Simulation summary

formula; space group; system; theory; remark; result; measured
Cs2AgSiBr5Cl; I4mm; -; r2SCAN; -; "density of electronic states g(E) within roughly 0.2 eV on either side of the Fermi level 0.135 states/eV per atom; GH 12.63 GPa; E_Hill 32.58 GPa; c11 45.90 GPa; c12 21.85 GPa; c13 17.22 GPa"; -
ordered Ba₀.₅Sr₀.₅FeO₃; P4/mmm; [001], [100] shear strain component = +4.5%; r2SCAN; -; "density of electronic states g(E) within roughly 0.2 eV on either side of the Fermi level 0.155 states/eV per atom; maximum site-projected spin moment 3.374 μ_B; total energy per atom referenced to zero strain 8.767 meV atom⁻¹; shear stress component 5.316 GPa"; -
Sc₂Ti₃N₄; P3̄m1; -; r2SCAN; doubtful; density of electronic states g(E) within roughly 0.2 eV on either side of the Fermi level 0.385 states/eV per atom; -
Fe₂PtNi₃; P4/mmm; -2.4% equibiaxial strain in (001); AM05; -; "density of electronic states g(E) within roughly 0.2 eV on either side of the Fermi level 0.984 states/eV per atom; spin polarization near the Fermi level -42.22 %; maximum site-projected spin moment 2.570 μ_B"; -
MoCo₄Ga₃; P4/mmm; -; PBEsol+SOC; -; density of electronic states g(E) within roughly 0.2 eV on either side of the Fermi level 0.635 states/eV per atom; -
BaMoSe₃; P6₃/mmc; 3 GPa; MS1; -; "density of electronic states g(E) within roughly 0.2 eV on either side of the Fermi level 0.388 states/eV per atom; spin polarization near the Fermi level 64.66 %; maximum site-projected spin moment 1.300 μ_B"; -
MnCoGe; I4mm; -; HISS; doubtful: it relaxed to a cell whose proportions differ from the given one's by over 8%; "density of electronic states g(E) within roughly 0.2 eV on either side of the Fermi level 0.115 states/eV per atom; spin polarization near the Fermi level 84.42 %; GH 51.81 GPa; E_Hill 133.4 GPa; c11 172.8 GPa; c12 75.48 GPa"; -
hcp Co; P63/mmc; -2.4% uniaxial strain along [1-100]; TM; -; "density of electronic states g(E) within roughly 0.2 eV on either side of the Fermi level 0.843 states/eV per atom; spin polarization near the Fermi level -66.11 %; maximum site-projected spin moment 1.635 μ_B; total energy per atom referenced to zero strain 5.260 meV atom⁻¹; tension-positive uniaxial stress -6.193 GPa"; unstrained Co (P63/mmc): ordered moment = 1.71 μB (powder, for Co)
Pt3RhCo6; P3m1; -; PBEsol; -; "density of electronic states g(E) within roughly 0.2 eV on either side of the Fermi level 1.032 states/eV per atom; spin polarization near the Fermi level -36.88 %; maximum site-projected spin moment 1.912 μ_B"; -
Cd₃SnSe₃Te; Amm2; -; WC; -; density of electronic states g(E) within roughly 0.2 eV on either side of the Fermi level 0.153 states/eV per atom; -
Rh₂Pd₃; R3̄m; +1.6% [11̄00] uniaxial strain; r2SCAN; -; "density of electronic states g(E) within roughly 0.2 eV on either side of the Fermi level 1.651 states/eV per atom; total energy per atom referenced to zero strain 2.325 meV atom⁻¹; tension-positive uniaxial stress 3.391 GPa"; -
ScTaCoSi₂; C2/m; lattice parameters set to ScZrCoSi₂ values; N12; -; density of electronic states g(E) within roughly 0.2 eV on either side of the Fermi level 0.734 states/eV per atom; -